DFT results

1. Sn solute in (001)-oriented Si (+2.2% strain) in contact with As at Δμ = −0.2 eV: VASP (PBE) clearing potential -0.833 eV, mean surface stress 1.75 N/m, distance to a phase boundary 0.61 eV, segregation energy -0.500 eV
2. CaY2Cu3Si3 in P-6m2, (0001) slab: r2SCAN work function 1.79 eV
3. scheelite ZrGeO4: GW (G₀W₀@r2SCAN) calculated band gap 6.33 eV
4. Li2PtAs in F-43m: r2SCAN+rVV10 density 8.72 g/cm³, cohesive energy 3.79 eV/atom, states at Fermi level 0.323 per eV per atom
5. antifluorite K2PtCl6 in Fm-3m: TASK calculated excess of the least direct gap over the band gap in TASK 0.00 eV
6. CdTe containing 10^17.4 As atoms/cm³, grown at 420 °C and anion richness 0.2 (0 = anion-poor, 1 = anion-rich): HSE (33% exact exchange) with PBEsol spin-orbit shift acceptor level 0.0821 eV
7. rock-salt ScP in Fm-3m: r2SCAN+rVV10 energy of formation -1.71 eV per atom [measured: formation enthalpy -343 kJ/mol (298 K, Knudsen effusion at 1767-2209 K)]
8. BAs containing 10^18.4 Be atoms/cm³, grown at 900 °C and anion richness 1 (0 = anion-poor, 1 = anion-rich): our DFT code (r2SCAN) (remark: an upper limit) log10 of the compensating charge per cm³ 12
9. LuInI4 in C2/m: r2SCAN+rVV10 net moment 0.00 μB per atom
10. Ti4Sn2C3 in R-3m: r2SCAN energy of formation -0.76 eV per atom
11. BaSrPdBi in F-43m, (331) slab: r2SCAN+rVV10 (remark: perhaps lowered by a distortion) surface energy 0.51 J/m²
12. Cs3Sb2Cl9 in R3m: HSE06 calculated band gap 3.40 eV [measured: Cs3Sb2Cl9 (P-3m1): optical gap 3.09 eV (powder)]
13. H|Si3|Cl at +1% strain with 16×10¹² electrons per cm²: VASP (PBE, rigid bands) Stark shift of the gap -50 meV, gate voltage 2.11 V, capacitance-equivalent thickness 1.73 nm
14. InSb at a strain of −1%: PBEsol energy above the binaries 0.0 meV per atom
15. threefold vacancy beside Ta and La in HfO2 at Δμ(O) = −2 eV: our DFT code (r2SCAN, Freysoldt) depth of the first electron 1.78 eV, optical depth of the first electron 2.97 eV, correlation energy U 0.428 eV, binding energy 1.36 eV
16. CaSiN2 in I-42d: r2SCAN+U ΔSCF, scaled to measurement energy of Eu²⁺'s lowest 4f-5d absorption 2.21 eV, energy of Eu²⁺'s 5d-4f emission 2.03 eV
17. LiF in Fm-3m: r2SCAN electronic permittivity by r2SCAN 1.99 [measured: electronic permittivity 1.9 (cubic)]
18. hexagonal Mg2Ni in P6222: r2SCAN energy of formation -0.12 eV per atom [measured: formation enthalpy -51.9 kJ/mol]
19. cubic double perovskite Sr2AlSbO6: r2SCAN energy of formation -2.79 eV per atom
20. Ir7Al in Cmmm: r2SCAN volume 14.1 Å³ per atom
21. Mg2GaB3 in P3m1, spin-unpolarized: r2SCAN energy of formation -0.13 eV per atom
22. HO–Si(O)–O–Si–SH dimer configuration under an applied strain of +0.5%: VASP (PBE, half hole) O 1s shift -0.28 eV, Si 2p shift of the right atom 1.53 eV
23. Zr3Nb2Al3 in P63/mcm: r2SCAN density 5.80 g/cm³, energy above competing phases 13 meV/atom, cohesive energy 5.51 eV/atom, states at Fermi level 0.78 per eV per atom
24. Cs2Ru3Ir3P5 in I-4m2: r2SCAN+rVV10 net moment 0.00 μB per atom
25. TbCuS2 in P21/c: r2SCAN (remark: 4f levels left out) calculated band gap 1.49 eV
26. Ce2Os2I in P-6m2, (0001) slab: r2SCAN surface energy 0.47 J/m²
27. Ni4Sb in C2/c: r2SCAN volume 12.1 Å³ per atom
28. YHSe in P-6m2, (10-11) surface, another cut: r2SCAN+rVV10 (remark: may be polar) surface energy 1.72 J/m²
29. Sm6PdCd2 in P-62m: r2SCAN energy of formation -0.34 eV per atom
30. CsLiCl2 in P4/nmm: r2SCAN energy of formation -2.17 eV per atom
31. SnNOF5 in Cc: r2SCAN+rVV10 net moment 0.00 μB per atom
32. Ga2O3, doped with 10^19.8 cm⁻³ Mg and 10^17.8 cm⁻³ Si, grown at 950 °C with anion share 1: our DFT code (r2SCAN) acceptor level 0.385 eV